Calculated properties

When AlAsO4 (low-quartz type, P3121) is measured, the bulk modulus is 36 GPa (single crystal, single-crystal X-ray diffraction in diamond-anvil cell).
Q: What does PBEsol give for AlAsO4 in I-4?
A: The bulk modulus K is 22 GPa.

Task: estimate the PET-MAD-S 1.6 (machine-learned potential) result for MgZn5STe5 in P3m1 (at the lattice parameters of CdZn5STe5).
Answer: bulk modulus K 45 GPa

Q: What does PBE+U give for Mn2CuAs2O8 in P21/c?
A: The net magnetization is 0.69 μB/atom.

Experiment gives CuBr (F-43m) a volume of 23.09 Å³/atom (diffraction).
Task: estimate the PBE result for gamma-CuBr in F-43m.
Answer: volume 23.7 Å^3/atom

Task: estimate the PET-MAD-S 1.6 (machine-learned potential) result for HgZn4S5 (mercury zinc sulfide) in I-4m2.
Answer: volume 20.8 Å^3/atom

Q: What does PET-OMat-S (machine-learned potential) give for Sr2H3I in P-3m1 (uniaxial strain ∥ [1-100]: -2%)?
A: The volume is 19.9 Å^3/atom.

Experiment gives NiCu2Zn (P4/mmm) a volume of 12.01 Å³/atom (diffraction).
Task: estimate the LDA result for intermetallic NiCu2Zn in P4/mmm.
Answer: volume 11.0 Å^3/atom

Q: What does PBEsol give for IrCoGeSi in P21 (uniaxial strain ∥ [001]: +2%) (remark: doubtful: the average over energy may be far from the value at the Fermi level itself, and can even change the other way)?
A: The near-Fermi-level density of states (DOS, window half-width ≈ 0.2 eV) is 0.309 states/eV per atom.

Task: estimate the PET-MAD-S 1.6 (machine-learned potential) result for intermetallic Pt3Sn in Pm-3m (at the lattice parameters of Ti3Sn).
Answer: longitudinal acoustic velocity (polycrystalline average) 3.361 km s⁻¹, polycrystalline shear wave velocity 1.511 km s⁻¹ and Debye temperature ΘD from the average sound velocity 193.7 K

Task: estimate the rev-vdW-DF2 result for FeTaSe4 in P-6m2.
Answer: volume 20.4 Å^3/atom

Q: What does PBE give for HfGe2NbO8 in C222 (uniaxial strain ∥ [010]: +2.4%)?
A: The calculated VBM–CBM gap is 0.00 eV.

Task: estimate the r²SCAN result for HfV2TiSi4 (hafnium vanadium titanium silicide) in R3m.
Answer: mass per unit volume 6.093 g/cm^3, average distance from each atom to its closest neighbor 2.499 Å, length of lattice vector a 4.027 Å, unit cell dimension c 25.65 Å and average distance from the V site to its 6 nearest neighbors 2.469 Å

Task: estimate the PBEsol result for Li2TaSbO6 in P4/m.
Answer: calculated VBM–CBM gap 1.55 eV

Q: What does r²SCAN give for Ti2IrPdSi4 (titanium iridium palladium silicide) in Pm?
A: The length of lattice vector a is 4.777 Å, the b-axis lattice constant is 3.897 Å, the unit cell dimension c is 6.345 Å, the mass per unit volume is 7.241 g/cm^3, the average distance from each atom to its closest neighbor is 2.463 Å and the conventional-cell β is 100.3 deg.

Task: estimate the r²SCAN result for Zn3Al2SnO8 (zinc aluminum tin oxide) in Cm.
Answer: first-shell ⟨d⟩ at the Zn site 2.041 Å

Task: estimate the r2SCAN+rVV10 result for ZrTi3O8 (zirconium titanium oxide) in C222 (uniaxially strained by +1.5% along [010], zero transverse strain) (remark: doubtful).
Answer: harmonic mean of the directional hole effective masses 2.574 m0

Task: estimate the PBE result for Al2PAs in Cm ((001) plane strained biaxially by -1.6%) (remark: doubtful).
Answer: electron effective mass 0.32 m0

Task: estimate the HSE06 result for HLuO2 in Pa-3 (at the lattice parameters of HInO2).
Answer: calculated VBM–CBM gap 6.97 eV

Measurements on HfTiO4 (phase not stated) find a static permittivity of 34.6 (ceramic, furnace-cooled (low) form).
Task: estimate the PBEsol result for hafnium titanate (HfTiO4) in Cm.
Answer: ε(0) 49.5

Task: estimate the PBEsol result for PtCo5Si3 (platinum cobalt silicide) in Amm2.
Answer: volume 11.6 Å^3/atom

Task: estimate the r²SCAN result for intermetallic TaNbMo2Al12 in Pmmm (uniaxial strain ∥ [100]: -1.2%).
Answer: volume 15.2 Å^3/atom

Q: What does PBEsol give for Ti2GaS4 (titanium gallium sulfide) in Fd-3m (under an applied pressure of 9 GPa) (remark: doubtful)?
A: The volume is 16.6 Å^3/atom.

Q: What does MEAM (force field) give for PdNi in R-3m (+1.5% biaxial strain in the (0001) plane)?
A: The energy difference ΔE with respect to the unstrained lattice is 5.737 meV atom⁻¹ and the mean in-plane stress σ∥ (positive = tensile) is 4.430 GPa.

When SbIn (F-43m) is measured, the volume is 33.85 Å³/atom (diffraction).
Q: What does PBEsol give for SbIn in C2/m?
A: The volume is 26.3 Å^3/atom.